Calculated properties

With MACE-MPA-0 (machine-learned potential), we obtain for Li2SnGeAs2 (P1) a frequency of the lowest Γ-point optical mode (negative values denote imaginary frequencies) of 49.49 1/cm. Calculations on A15 V$_{3}$Au (Pm$\bar{3}$n, #223) (under biaxial strain of -0.8% in the (110) plane) with r²SCAN yield a crystal density of 10.32 g/cm^3, a mean nearest-neighbor separation of 2.478 Å, a shortest bond length from V to its first coordination sphere of 2.401 Å, a maximum first-shell V–neighbour separation r$_{max}$ of 2.988 Å and a relative change in the (110) interplanar spacing of 0.844 %. With r²SCAN, we obtain for zinc-blende CdTe (under biaxial strain of +1% in the (110) plane) (remark: without LO-TO splitting) a highest phonon wavenumber at q = 0 (without LO–TO splitting) of 134 1/cm. Measurements on unstrained CdTe (F-43m) find a highest zone-centre phonon of 141 cm⁻¹ (Raman scattering). Calculations on MgHgTe$_{2}$ (P3m1, #156) with r²SCAN+rVV10 (remark: doubtful: it includes the strain energy of another functional's geometry) yield an E$_{f}$ of -0.58 eV atom⁻¹. Calculations on Bi2SSeTe (P21/m, #11) with revM06 yield a theoretical electronic band gap of 2.12 eV. Calculations on Ba$_{2}$AgAs (Fm$\bar{3}$m, #225) with r²SCAN yield a hole effective mass (harmonic mean over directions) of 0.285 mₑ. With GGA-PBEsol, we obtain for Cd$_{2}$HgSTe$_{2}$ (P3m1, #156) a stiffness matrix element C44 of 12.55 GPa, a Hill-averaged Poisson ratio of 0.360, a longitudinal acoustic velocity (polycrystalline average) of 3.177 km/s, an aggregate shear-wave velocity V$_{S}$ of 1.486 km/s and a Debye temperature from elastic wave velocities of 158.7 K. With HSE, we obtain for Ti$_{4}$MoWC$_{4}$ (Pm, #6) (under biaxial strain of +1.5% in the (001) plane) an average volume per atom of 11.7 A^3/atom.